Calculated properties

BiPd (Cmc21) by PBE → volume per atom 22.0 Å³/atom; vs experimental value: volume 20.90 Å³/atom (diffraction)
wurtzite ZnS (P6_3mc), started as wurtzite by r²SCAN → volume per atom 19.6 Å³/atom; vs experimental value: volume 19.81 Å³/atom (diffraction)
monoclinic HfTi3Si3Ge (Pm), -1% uniaxial strain along [001] by PBE → volume per atom 15.8 Å³/atom
orthorhombic HYO2 (Pmn2_1) by PBEsol → volume per atom 11.3 Å³/atom
hexagonal ZrMoN2 (P-6m2) by optB88-vdW → volume per atom 11.1 Å³/atom
rhombohedral LaAlO3 by PBE → volume per atom 11.2 Å³/atom; vs experimental value: volume 11.05 Å³/atom (diffraction)
body-centered cubic Cu, at 9 GPa by PBEsol → volume per atom 10.8 Å³/atom; vs experimental value: Cu (Fm-3m) at ambient pressure: volume 11.49 Å³/atom (180 K, diffraction)
rock-salt HfN (Fm-3m), +1.2% biaxial strain in the (001) plane by PBEsol → volume per atom 11.5 Å³/atom; vs experimental value: unstrained HfN (Fm-3m): volume 11.53 Å³/atom (diffraction)
rhombohedral NaF2H (R-3m) by revTPSS → volume per atom 12.1 Å³/atom; vs experimental value: volume 11.98 Å³/atom (diffraction)
Ba2SnTiO6 (P4/mmm) by PBEsol → volume per atom 13.4 Å³/atom
trigonal ordered Sn0.25Si0.75O2 (P3) by PBE → volume per atom 17.9 Å³/atom
tetragonal RbZn4As3 (P4/mmm) by r²SCAN → volume per atom 22.4 Å³/atom; vs experimental value: volume 22.52 Å³/atom (200 K, diffraction)
orthorhombic ordered Ge0.375Si0.625 (Pmm2), +4.5% biaxial strain in the (001) plane by PBEsol → volume per atom 22.2 Å³/atom
monoclinic AgBiO2 (C2/m) by MACE-MPA-0 (machine-learned potential) → volume per atom 19.7 Å³/atom
rock-salt TiN (Fm-3m), +1.5% biaxial strain in the (110) plane by PET-OMat-S (machine-learned potential) → volume per atom 9.8 Å³/atom; vs experimental value: unstrained TiN (Fm-3m): volume 9.49 Å³/atom (diffraction)
trigonal MgCdZn2O4 (P3m1), -2% uniaxial strain along [1-100] by CHGNet 0.3.0 (machine-learned potential) → volume per atom 13.4 Å³/atom
trigonal In3Ga2AlP6 (P3m1), +1.2% biaxial strain in the (0001) plane by GFN1-xTB (tight binding) → volume per atom 24.4 Å³/atom
cubic CsSrF3 (Pm-3m) by PBE+D4 → volume per atom 22.6 Å³/atom
orthorhombic SiSe2, -0.75% biaxial strain in the (001) plane by r2SCAN+D3(BJ) → volume per atom 27.6 Å³/atom; vs experimental value: unstrained SiSe2 (Ibam): volume 28.28 Å³/atom (diffraction)
orthorhombic AuAgHg2 (Pmm2), -0.75% biaxial strain in the (001) plane by PBEsol → volume per atom 18.7 Å³/atom
hexagonal RbAg4In6 (P-6m2) by PBEsol → volume per atom 23.5 Å³/atom
GaScO3 (Cm) by PET-OMAD-S (machine-learned potential) → volume per atom 11.1 Å³/atom
tetragonal SrCaRu2O6 (I-42m) by SevenNet-l3i5 (machine-learned potential) → volume per atom 12.2 Å³/atom
monoclinic AgAl (Pm), +1.5% biaxial strain in the (001) plane by r²SCAN → volume per atom 16.7 Å³/atom; vs experimental value: unstrained AgAl (R-3m): volume 17.18 Å³/atom (diffraction)
cubic TaAs (Fm-3m) by SevenNet-l3i5 (machine-learned potential) → volume per atom 18.0 Å³/atom
Na4LiBr5 (I4/mmm) by PET-MAD-S 1.6 (machine-learned potential) → volume per atom 25.3 Å³/atom
hexagonal SnC (P6_3/mmc) by LDA → volume per atom 19.8 Å³/atom
cubic La2MnTiO6 (Fm-3m) by CHGNet 0.3.0 (machine-learned potential) → volume per atom 12.8 Å³/atom
Nb3TaO8 (Cmmm) by r²SCAN → volume per atom 11.8 Å³/atom
orthorhombic SbSI (Pnma) by PET-OMAD-S+D3(BJ) (machine-learned potential) → volume per atom 26.3 Å³/atom; vs experimental value: volume 29.73 Å³/atom (diffraction)
tetragonal CdAlGaTe4 (I-4) by r²SCAN → volume per atom 33.0 Å³/atom
rhombohedral ordered Ge0.25Si0.75 (R3m), at 0.5 GPa by PET-OMAD-S (machine-learned potential) → volume per atom 20.5 Å³/atom